First-principles data

1. CoAg in P-6m2: GGA-PBEsol lattice constant a 2.666 Å, lattice constant c 4.483 Å, density 10.04 g/cm³, mean distance to the nearest neighbour 2.666 Å
2. monoclinic AlScSi₂O₇ in C2, +0.75% biaxial strain parallel to (100): GGA-PBE lattice constant a 6.310 Å, lattice constant b 8.288 Å, lattice constant c 4.669 Å, density 3.344 g/cm³, mean distance to the nearest neighbour 1.710 Å, shortest distance from Al to its first shell of neighbours 1.925 Å
3. Sr2HfZrO6 in Amm2, at 12 GPa: GGA-PBE lattice constant a 8.133 Å, lattice constant b 5.750 Å, lattice constant c 5.752 Å, density 6.679 g/cm³, mean distance to the nearest neighbour 2.177 Å, shortest distance from Zr to its first shell of neighbours 2.020 Å
4. CrPt2CoO4 in C2/m: GGA-PBEsol lattice constant a 12.12 Å, lattice constant b 2.856 Å, lattice constant c 4.891 Å, density 11.19 g/cm³, mean distance to the nearest neighbour 1.933 Å, β of the conventional cell 98.00 °
5. In5P3As2 in R3m, at 6 GPa: GGA-PBEsol lattice constant a 4.102 Å, lattice constant c 50.27 Å, density 5.556 g/cm³, mean distance to the nearest neighbour 2.496 Å, shortest distance from As to its first shell of neighbours 2.540 Å, longest distance from As to its first shell of neighbours 2.559 Å
6. ilmenite-type MnZnO₃: PBE+U lattice constant a 5.047 Å, lattice constant c 13.96 Å [experiment: a = 4.961, c = 13.788 Å (295 K)]
7. monoclinic Mo₂NbTa in P2/m: GGA-PBEsol lattice constant a 2.794 Å, lattice constant b 4.456 Å, lattice constant c 5.314 Å, density 11.85 g/cm³, mean distance to the nearest neighbour 2.741 Å, β of the conventional cell 99.45 °
8. orthorhombic CoMnLa in Imma: GGA-PBE lattice constant a 5.381 Å, lattice constant b 5.428 Å, lattice constant c 7.141 Å, density 8.049 g/cm³, mean distance to the nearest neighbour 2.726 Å